First-principles data

We ran PBEsol on Pb₂MgSn₂Se₅ in R3̄m (lattice parameters set to Pb₂MgSn₂S₅ values) and found that its density of states within about 0.2 eV of the Fermi level is 0.062 states/eV per atom.
We ran PBEsol on TiWNi₂Si₄ in P2/m and found that its calculated band gap is 0.00 eV.
When ordered Hf₀.₂₅Zr₀.₇₅N in C2/m is calculated with SevenNet-l3i5 (machine-learned potential), the volume is 12.1 Å³/atom.
When TiNb₃Ga₄ in Pmm2 is calculated with HSE06, the calculated band gap is 0.00 eV.
When CsSbN₂ in Fd3̄m (at 1 GPa) is calculated with r2SCAN+D3(BJ), the volume is 21.6 Å³/atom.
We ran r²SCAN on Al₈N₂P₄SbAs in Fmm2 (under uniaxial strain of +4.5% in the [001] direction) and found that its volume is 18.8 Å³/atom.
When Ba₂SrAlO in P4/mmm (lattice parameters set to Ba₂SrInO values) is calculated with HSE06, the bulk modulus is 32 GPa.
We ran PBEsol on VNi₂Al in P4/mmm (-1% (001) biaxial strain) and found that its lowest optical phonon at the zone centre (negative if imaginary) is 166.0 cm⁻¹.
When orthorhombic CaZrO3 in Pnma (-0.8% uniaxial strain along [010]) is calculated with r²SCAN, the lattice constant a is 5.789 Å, the lattice constant b is 7.958 Å, the lattice constant c is 5.600 Å, the density is 4.616 g/cm³, the mean distance to the nearest neighbour is 2.144 Å and the shortest distance from O to its first shell of neighbours is 2.094 Å. In the lab, CaZrO3 (Pnma) shows a = 5.759, b = 8.007, c = 5.583 Å (diffraction, on the paper's own axes). In the lab, unstrained CaZrO3 (perovskite type, Pnma) shows a density of 4.621 g/cm³ (X-ray cell volume).
We ran LDA on TiSiO₄ in F4̄3m (remark: doubtful: it includes the strain energy of another functional's geometry) and found that its formation energy is -3.18 eV/atom.
We ran TM on ThSi2-type YSi2 in I41/amd and found that its density of states within about 0.2 eV of the Fermi level is 0.423 states/eV per atom.
When Li₃GaN₂ in Ia3̄ is calculated with r2SCAN+D3(BJ), the electron effective mass is 0.34 m_e.
When Mn₂SbBi in R3̄m is calculated with PET-OMat-S (machine-learned potential), the bulk modulus is 63 GPa.
We ran PBEsol on Mn3Ag4In in I4/mmm (remark: not the ground state) and found that its formation energy is 0.26 eV/atom.
We ran WC on TiO2 in P63/mmc and found that its volume is 24.0 Å³/atom. Experimentally, TiO2 (P42/mnm) has a volume of 10.39 Å³/atom (300 K, diffraction).
We ran vdW-DF3-opt2 on VWTi₂C₄ in R3̄m (remark: doubtful: it includes the strain energy of another functional's geometry) and found that its formation energy is -0.65 eV/atom.